Simulation summary

Compound & Symmetry & Case & Theory & Remark & Calculated E_g [eV] & experiment \\
\hline
tetragonal HfVO4 & P-42_1m & -2% equibiaxial strain in (001) & PBE & - & 0.0 & - \\
orthorhombic BaSrTiPbO6 & Pmm2 & +1.6% equibiaxial strain in (001) & HSEsol & - & 2.4 & - \\
tetragonal CaCuNiP2 & I-4m2 & fixed CaAgNiP2 cell & PBE & - & 0.0 & - \\
cubic Co3RhAl4 & Im-3m & -2.25% biaxial strain in (110), no Poisson relaxation & PBE & - & 0.0 & - \\
Mg3La & Fm-3m & - & WC & - & 0.0 & band gap 0 eV (a metal, no gap) \\
orthorhombic GeSi2O6 & C222 & -1.5% [001] uniaxial strain & HSE06@PBE & - & 6.6 & - \\
monoclinic Fe4CoPd & Pm & - & r2SCAN & - & 0.0 & - \\
orthorhombic KBiRu2O6 & Imm2 & -4.5% [001] uniaxial strain & HSE06 & - & 0.0 & - \\
tetragonal PbSnO3 & P4mm & - & GW (G0W0 from PBE) & - & 2.4 & PbSnO3 (Fd-3m): band gap 2.8 eV (powder, UV-vis diffuse reflectance) \\
Cd2ZnS2Se & Imm2 & -3.6% uniaxial strain along [010], other dimensions held & revPBE & - & 1.3 & - \\
Ag4CuInSn2 & Pm & -2% biaxial strain in the (010) plane & PBE & - & 0.0 & - \\
TiSi2-type TiGe2 & - & -0.75% [010] uniaxial strain & PBE & - & 0.0 & unstrained TiGe2 (Fddd): band gap 0 eV (metallic, no gap) \\
1T-SnSe2 & P-3m1 & +2.25% [11-20] uniaxial strain & GW (G0W0 from PBE) & - & 0.5 & SnSe2 (P-3m1): band gap 1.0 eV (n-type) \\
GeSiO4 & Cmmm & -1% uniaxial strain along [100] & GW (G0W0 from PBE) & - & 5.1 & - \\
orthorhombic SiC & Pmm2 & - & MS2 & - & 0.0 & SiC (hexagonal, P63mc): band gap 2.86 eV (single crystal, 300 K, indirect, optical absorption) \\
orthorhombic GaAl5P6 & Pmm2 & - & PBE0 & - & 3.0 & - \\
monoclinic Nb2W2As3P5 & Cm & +2% [010] uniaxial strain & PBEsol & - & 0.0 & - \\
rhombohedral YFeO3 & R3c & - & SCAN & - & 2.1 & YFeO3 (Pnma): band gap 2.6 eV \\
hexagonal Ag4InBi & P-6m2 & at p = 8 GPa & rSCAN & - & 0.0 & - \\
Te2Ta2O9 & Fdd2 & - & PBEsol & - & 2.7 & - \\
rhombohedral Al2AsSb & R3m & +1.5% biaxial strain in (0001), no Poisson relaxation & PBEsol0 & - & 1.7 & - \\
trigonal ZrW5N6 & P-31m & +1% strain along the [1-100] axis, no transverse cell relaxation & PBE & - & 0.0 & - \\
Ba2LaSbO6 & R-3 & -1% biaxial strain in the (0001) plane & PBE0@PBE & - & 6.4 & - \\
tetragonal Si3GeSn2 & I-4m2 & at p = 3 GPa & PBEsol & - & 0.2 & - \\
trigonal Ga2AlP3 & P3m1 & +1% [0001] uniaxial strain & GW (G0W0 from PBE) & - & 2.2 & - \\
cubic Cs2GeI6 & Fm-3m & -3.6% [110] uniaxial strain & HSE06 & doubtful: the step to a band edge, which was taken from another method's bands, may not hold here & 0.0 & - \\
monoclinic Zn2GaAl3O8 & Cm & - & PBE0@PBE & - & 5.2 & - \\
rhombohedral Hf3ZrC4 & R-3m & -2.25% strain along the [0001] axis, no transverse cell relaxation & PBE & - & 0.0 & - \\
TiSiO4 & Cc & on the lattice of GeSiO4 & PBE & - & 4.0 & - \\
cubic BaTiO3 & Pm-3m & initialized in Pm-3m symmetry & PBE0 & - & 3.8 & band gap 3.41 eV (thermal gap from high-temperature equilibrium conductivity (above 600 C), conductivity minimum vs PO2) \\
HgCl2 & R-3m & - & GW (G0W0 from PBEsol) & - & 3.3 & HgCl2 (Pnma): optical gap 4.45 eV (300 K, optical absorption edge) \\
trigonal Mo2SeTe3 & P3m1 & - & PBE & - & 0.4 & - \\